{"compound": "TaPtZn2", "space_group": "P4mm", "method": "HSE12", "mean atomic volume [Å³ per atom]": 15.2}
{"compound": "Si2GeP4", "space_group": "Imma, no. 74", "method": "HISS", "mean atomic volume [Å³ per atom]": 17.3}
{"compound": "Sr2Pt3Ge", "space_group": "R-3m", "method": "GGA-PBEsol", "mean atomic volume [Å³ per atom]": 19.5}
{"compound": "MgPd2As", "space_group": "Fm-3m, no. 225", "method": "PET-OMAD-S (machine-learned potential)", "mean atomic volume [Å³ per atom]": 15.4}
{"compound": "Zr2TiC", "space_group": "P-6m2, no. 187", "method": "SevenNet-0 (machine-learned potential)", "mean atomic volume [Å³ per atom]": 17.6}
{"compound": "Sr2AgCu", "space_group": "R3m, no. 160", "method": "MACE-MPA-0 (machine-learned potential)", "mean atomic volume [Å³ per atom]": 35.2}
{"compound": "Ba3Bi2", "space_group": "P-3m1", "method": "GGA-PBEsol", "mean atomic volume [Å³ per atom]": 44.7}
{"compound": "TeO2", "space_group": "Ima2, no. 46", "method": "N12", "mean atomic volume [Å³ per atom]": 16.8, "experimental value": "TeO2 (P41212): volume = 14.66 Å³/atom (diffraction)"}
{"compound": "Nb2TiSiC4", "space_group": "P3m1", "system": "+1.6% uniaxial strain along [11-20]", "method": "GGA-PBEsol", "mean atomic volume [Å³ per atom]": 12.7}
{"compound": "Ag2CuSbTe4", "space_group": "I-42m, no. 121", "method": "PET-OMAD-S (machine-learned potential)", "mean atomic volume [Å³ per atom]": 30.5}
{"compound": "TiMo2AlC2", "space_group": "P63/mmc, no. 194", "method": "r²SCAN", "mean atomic volume [Å³ per atom]": 12.1}
{"compound": "Cu2NiZrO4", "space_group": "P2/m, no. 10", "method": "HSE", "mean atomic volume [Å³ per atom]": 12.5}
{"compound": "Al3BN2P2", "space_group": "P-4m2, no. 115", "system": "pressurized to 8 GPa", "method": "MS2", "mean atomic volume [Å³ per atom]": 12.2}
{"compound": "KLuSe2", "space_group": "P-3m1, no. 164", "system": "(10-10) biaxial strain, ε = -1%", "method": "GGA-PBEsol", "mean atomic volume [Å³ per atom]": 27.0}
{"compound": "Li2NaInCl6", "space_group": "R3, no. 146", "system": "(10-10) biaxial strain, ε = -2.4%", "method": "r2SCAN+D3(BJ)", "mean atomic volume [Å³ per atom]": 20.9}
{"compound": "Pd5Pb", "space_group": "R32, no. 155", "method": "MACE-MPA-0 (machine-learned potential)", "mean atomic volume [Å³ per atom]": 16.8}